Computed values

[GGA-PBEsol] monoclinic S5TeW3 (Cm) (remark: doubtful: it includes the strain energy of another functional's geometry): enthalpy of formation = -0.75 eV per atom
[PBE0@PBE] rock-salt ClNa(110) slab (Fm-3m), 6.0 Å film: EA = 1.47 eV [experiment: ClNa (Fm-3m): electron affinity = 0.8 eV (published photoelectric threshold minus luminescence-excitation gap)]
[PET-OMat-S (machine-learned potential)] tetragonal PdSi2SrZn (I-4m2): average volume per atom = 18.8 Å³/atom
[r²SCAN] hexagonal Al5Ni2 (P63/mmc), Pt on the Ni site (9-fold site), 1 in 8: substitutional energy = -0.75 eV